When tetragonal SrLi2InGe (space group I4mm, no. 107) is calculated with WC (remark: doubtful: it includes the strain energy of another functional's geometry), the heat of formation is -0.40 eV per atom.

We ran PET-OMat-S (machine-learned potential) on cubic TiTcNiAl (space group F-43m, no. 216) and found that its heat of formation is -0.53 eV per atom.

We ran GGA-PBEsol on rhombohedral CsNbO3 (caesium niobate) (space group R3m, no. 160) (remark: doubtful) and found that its hole effective mass (harmonic mean over directions) is 2.144 m_0.

When orthorhombic ZnPb3O4 (space group Amm2, no. 38) is calculated with GGA-PBEsol, the hole effective mass (harmonic mean over directions) is 1.744 m_0 and the median ħω of optical transitions is 4.248 eV.

We ran GGA-PBEsol on orthorhombic FeCuNi3 (space group Imm2, no. 44) and found that its average volume per atom is 10.7 A^3/atom.

We ran LDA on orthorhombic CoNiAgCu (space group Pmm2, no. 25) (remark: without LO-TO splitting) and found that its highest-frequency Γ mode without LO–TO splitting is 280 cm-1.

When MgBeSe2 (space group I-42d) is calculated with LDA, the hole effective mass (harmonic mean over directions) is 0.503 m_0.

We ran GGA-PBEsol on CrVO4-type PVO4 (space group Cmcm, no. 63) (spins 90° spiral) and found that its DOS within ~0.4 eV of E_F is 0.455 states/eV per atom, its highest spin magnetic moment among all atomic sites is 1.832 μ_B and its E − E(FM start) is -6.351 meV per V atom. When PVO4 (Cmcm) is measured, the ordered moment is 0.8 μB (for V, at 2 K, by neutron diffraction, on a powder).

We ran SevenNet-l3i5+D3(BJ) (machine-learned potential) on monoclinic Zn4PbGeO8 (space group C2/m, no. 12) and found that its average volume per atom is 11.6 A^3/atom.

When rhombohedral BaMoF6 (space group R-3, no. 148) (+1.12% shear strain between [11-20] and [0001]) is calculated with HSE, the highest spin magnetic moment among all atomic sites is 1.730 μ_B.

We ran GGA-PBEsol on tetragonal CoIrAl2 (space group I4/mmm, no. 139) and found that its optical reflectance for 589 nm light is 44.95 %, its refractive index at a wavelength of 589 nm is 2.658, its k at 589 nm is 2.436, its refractive index at a wavelength of 193 nm is 2.425 and its k at 193 nm is 2.111.

When orthorhombic ordered Hf0.5Ti0.5MoSi2 (space group Pmm2, no. 25) (at 3 GPa) is calculated with r²SCAN, the largest Hf–ligand distance in the first coordination shell is 3.161 angstrom and the volumetric strain is -1.813 %.